DFT results

Crystal, Symmetry, System, observed, Method, Remark, Result
HfNiC2, P4/nmm, -, -, r²SCAN, -, density 10.80 g/cm³; mean distance to the nearest neighbour 1.762 Å; lattice constant a 3.336 Å; lattice constant c 7.214 Å; mean distance from the Hf site to its 5 nearest neighbours 2.326 Å
CrPSiO, Pmc21, spins up-up-down-down, -, PBEsol, -, net moment 0.00 μB per atom
Ag₃Mo₅, "C2/m, no. 12", -, -, PET-OMat-S (machine-learned potential), without LO-TO splitting, top optical phonon 223 cm⁻¹
Cu₉PtAg₂Ni₃, "Cm, no. 8", -, -, r²SCAN, doubtful, volume 12.5 Å³ per atom
Au5NiP, P4/mmm, -, -, PBEsol, doubtful, transverse speed of sound in a polycrystal 1.359 km/s; elastic Debye temperature 180.2 K
As₄GeS₈, "F-43m, no. 216", external pressure of 3 GPa, -, vdW-DF3-opt2, -, theoretical smallest direct gap 1.346 eV
CrBi3Se6S2, C2/m, -, -, HSE06, -, net moment 0.21 μB per atom
C₈H₂Cl₄O₄, "C2/m, no. 12", with the lattice vectors of C₈H₂Br₄O₄, -, rVV10, -, mean distance to the nearest neighbour 1.354 Å; mean distance from the Cl site to its first shell of neighbours 1.735 Å
wolframite TaInO₄, "P2/c, no. 13", -1% isotropic strain within the (010) plane, -, PBEsol, -, "hole mass (harmonic mean over directions) 2.006 m_e; median energy of the optical transitions 7.330 eV; energy relative to the unstrained cell 2.327 meV/atom; mean in-plane stress, positive in tension -2.849 GPa"
Zr4Pd5In, P4/mmm, -1% uniaxial strain along [110], -, MACE-MPA-0 (machine-learned potential), -, "energy relative to the unstrained cell 0.362 meV/atom; uniaxial stress, positive in tension -0.597 GPa"
BiWTi₂Zr₄, "Amm2, no. 38", -, -, HSE12s, -, density of states within about 0.2 eV of the Fermi level 0.540 states/eV per atom
Ge₂S₃H₂, "R-3, no. 148", -1.5% isotropic strain within the (0001) plane, -, HSE06+D3, -, lattice constant a 9.701 Å; lattice constant c 22.02 Å; density 2.703 g/cm³; mean distance to the nearest neighbour 1.819 Å; shortest distance from H to its first shell of neighbours 1.519 Å; longest distance from H to its first shell of neighbours 1.525 Å
AlBN₂, "P3m1, no. 156", +1.5% isotropic strain within the (0001) plane, -, GW (G0W0 from PBE), -, theoretical smallest direct gap 6.409 eV
ZnCdMg₂Te₄, "Cm, no. 8", "-1.5% uniaxial deformation along [001], cell otherwise fixed", -, HLE17, -, hole mass (harmonic mean over directions) 0.475 m_e
Zn₄N, "Pm-3m, no. 221", -, -, LDA, -, energy of formation 0.33 eV per atom
PdSrO₃, "P6₃/mmc, no. 194", with the lattice vectors of BaPdO₃, -, HSE06, -, theoretical smallest direct gap 3.619 eV; hole mass (harmonic mean over directions) 2.278 m_e
Ti₂TaO₆, "P312, no. 149", -, -, LDA, -, net moment 0.06 μB per atom
Mn₂YB₂, "I4/mmm, no. 139", -, -, PBEsol, -, lattice constant a 3.429 Å; lattice constant c 9.791 Å; density 6.360 g/cm³; mean distance to the nearest neighbour 2.235 Å
Cd₂Pb₂S₃Se, "R3m, no. 160", with the lattice vectors of Pb₂Zn₂S₃Se, -, HSE06, -, theoretical smallest direct gap 1.625 eV
VSn₃Se₃Te₅, "P3m1, no. 156", -, -, r²SCAN+rVV10, -, net moment 0.16 μB per atom
rocksalt TaC, -, "+1.6% (001) biaxial strain, out-of-plane dimension fixed", -, PBEsol, -, "density of states within about 0.2 eV of the Fermi level 0.316 states/eV per atom; mean Fermi velocity 9.512 10⁵ m/s; energy relative to the unstrained cell 15.23 meV/atom; mean in-plane stress, positive in tension 13.44 GPa"
NiEr₂BaO₅, "Immm, no. 71", -, "ordered moment = 7.9 μB (for Er, 4 K, neutron powder diffraction)", r²SCAN, -, largest spin moment on one atom 2.956 μB
Au2CuAs, P4/mmm, -, -, PBEsol, doubtful, mean Fermi velocity 7.977 10⁵ m/s
CuCoW, "I4mm, no. 107", with the lattice vectors of WRuCu, -, PBEsol, -, theoretical band gap 0.00 eV
Sn₂TiZrSe₂, "P4mm, no. 99", external pressure of 2 GPa, -, PBEsol, -, volume 20.2 Å³ per atom
BaGaO3, Pm-3m, -, -, PBEsol, -, Poisson's ratio (Hill average) 0.346; longitudinal speed of sound in a polycrystal 5.535 km/s; transverse speed of sound in a polycrystal 2.683 km/s; elastic Debye temperature 384.3 K
Sn₂Ru₃Nb₂, "R3m, no. 160", -, -, BEEF-vdW, -, volume 17.9 Å³ per atom
Ru₄LaCaGe₄, "P4/mmm, no. 123", -, -, MACE-MPA-0 (machine-learned potential), -, energy of formation -0.61 eV per atom
Al₄InPSb₄, "I-4, no. 82", external pressure of 0.5 GPa, -, mBJ, -, theoretical smallest direct gap 2.010 eV
Mo₂ZrS₈, "P-3m1, no. 164", -, -, rev-vdW-DF2, -, volume 24.9 Å³ per atom
CuRu₈, "I4/mmm, no. 139", -, -, PET-OMat-S (machine-learned potential), -, energy of formation 0.16 eV per atom
AlCoRuNb, "Pmmm, no. 47", -, -, PET-OMat-S (machine-learned potential), without LO-TO splitting, top optical phonon 348 cm⁻¹